First-principles data

| compound | space group | case | method | remark | result | expt. |
|---|---|---|---|---|---|---|
| (010) FeB-type YNi surface | No. 62 | 4.1 Å film | r2SCAN | doubtful | work function Φ 3.16 eV | - |
| orthorhombic BAs (boron arsenide) | No. 42 | sheet, 1 layer | rVV10 | - | mean NN distance 1.969 angstrom; vertical distance between the top and bottom atoms 0.000 angstrom; length of lattice vector a 3.410 angstrom | - |
| monoclinic Ga1 N4 Sc3 | No. 6 | - | PET-OMat-S (machine-learned potential) | - | ΔH_f -1.43 eV per atom | - |
| Mg6SiSn2 | Immm | - | PBEsol | - | length of lattice vector a 4.675 angstrom; b 6.608 angstrom; unit-cell parameter c 13.98 angstrom; volumetric mass density 3.163 g/cm^3; mean NN distance 2.796 angstrom; minimum nearest-neighbour distance 2.752 angstrom | - |
| Ti2WSi6 | C222 | - | optB88-vdW | - | N(E) within ~0.4 eV of E_F 0.309 states/eV per atom | - |
| trigonal S2 Se1 Zn3 | No. 156 | I-for-Se substitution (site 1 of 2), 1 in 8 | r2SCAN | - | substitution energy 2.64 eV | - |
| rhombohedral C2 Ti1 V1 | No. 166 | - | PBE | - | N(E) within ~0.2 eV of E_F 0.430 states/eV per atom; Fermi-surface average of v_F 4.018 10⁵ m/s | - |
| (111) c-silicon surface | - | 18.9 Å film, hydrogen-capped | GLLB-SC | - | calculated E_g (direct) 2.328 eV | Si (Fd-3m): smallest direct gap = 3.29 eV (at 300 K, by electroreflectance, on a single crystal) |
| monoclinic In4 S5 Se1 | No. 5 | - | PBE | without LO-TO splitting | highest Γ-point phonon frequency 310 cm⁻¹ | - |
| MnGa2S4 | R3m | - | PBE+D3(BJ) | - | N(E) within ~0.2 eV of E_F 0.270 states/eV per atom; spin polarization P close to the Fermi level 0.17 %; largest single-site spin moment (m_max) 3.900 Bohr magnetons | - |
| LiNiO6I | P312 | - | PET-MAD-S 1.6 (machine-learned potential) | - | lowest zone-center optical phonon frequency (negative if imaginary) 195.1 cm⁻¹ | - |
| trigonal SiC (silicon carbide) | No. 156 | N-for-C substitution (site 3 of 5), 1 in 20 | WC | doubtful: it includes the strain energy of another functional's geometry | substitution energy -0.61 eV | - |
| L12 Fe3Ni | Pm-3m | neutral Ni vacancy, 32-atom cell | PBEsol | doubtful | net spin magnetisation per cell 48.5 Bohr magnetons | - |
| (0001) trigonal tellurium surface | No. 152 | 6.0 Å film | PBE | - | mean NN distance 3.090 angstrom; slab thickness between the outermost nuclei 3.353 angstrom; minimum nearest-neighbour distance 3.090 angstrom | - |
| tetragonal Mg1 Ru1 Sn4 | No. 140 | neutral vacant Ru site, 24-atom cell, from the pure elements | r2SCAN | - | formation energy 2.49 eV | - |
| tetragonal beryllium sulphate | - | - | PBEsol | - | calculated widest DOS gap near the Fermi level E_F 6.837 eV; calculated occupied-unoccupied gap 6.837 eV | - |